Simulation summary

InAl3Se4 (P63mc), under 3 GPa pressure by HSE06+D3(BJ) (remark: without LO-TO splitting) => highest Γ-point phonon frequency 491 1/cm
Rh7Ga (Fm-3m) by GFN1-xTB (tight binding) (remark: without LO-TO splitting) => highest Γ-point phonon frequency 256 1/cm
BiSbTe5 (Cm) by LDA (remark: without LO-TO splitting) => highest Γ-point phonon frequency 163 1/cm
triclinic CaGe2O5, +2% (100) biaxial strain, out-of-plane dimension fixed by r2SCAN (remark: without LO-TO splitting) => highest Γ-point phonon frequency 832 1/cm
FeNiSi2 (P4/mmm) by PBEsol (remark: without LO-TO splitting) => highest Γ-point phonon frequency 358 1/cm
TiGe3C4 (P3m1) by PBEsol (remark: without LO-TO splitting) => highest Γ-point phonon frequency 756 1/cm
AlB2-type MgB2, uniaxial strain ε = -3% along [11-20] by PET-OMAD-S (machine-learned potential) (remark: without LO-TO splitting) => highest Γ-point phonon frequency 763 1/cm
kesterite-type Cu2ZnSnS4, uniaxial strain ε = +3% along [001] by PBEsol (remark: without LO-TO splitting) => highest Γ-point phonon frequency 337 1/cm; vs lab value: unstrained Cu2ZnSnS4 (I-4): highest zone-centre phonon = 352 cm⁻¹ (single crystal, polarised Raman scattering)
Rh4Bi4Se3S (R3) by PET-OMAD-S (machine-learned potential) (remark: without LO-TO splitting) => highest Γ-point phonon frequency 286 1/cm
BaInGeH (P3m1) by vdW-DF3-opt2 (remark: without LO-TO splitting) => highest Γ-point phonon frequency 954 1/cm
InAl2As2Sb (Pm), constrained to the GaAl2As2Sb lattice by r2SCAN (remark: without LO-TO splitting) => highest Γ-point phonon frequency 386 1/cm
Mg3S2Se (Immm) by r2SCAN (remark: without LO-TO splitting) => highest Γ-point phonon frequency 281 1/cm
La6Sb3Se2S (C2/m), uniaxial strain ε = +3% along [010] by CHGNet 0.3.0 (machine-learned potential) (remark: without LO-TO splitting) => highest Γ-point phonon frequency 175 1/cm
Sc2N (P63mc) by r2SCAN (remark: without LO-TO splitting) => highest Γ-point phonon frequency 461 1/cm
Ag2HOCl (P4mm) by optB88-vdW (remark: without LO-TO splitting) => highest Γ-point phonon frequency 3453 1/cm
YAuSTe (R-3m) by r2SCAN (remark: without LO-TO splitting) => highest Γ-point phonon frequency 284 1/cm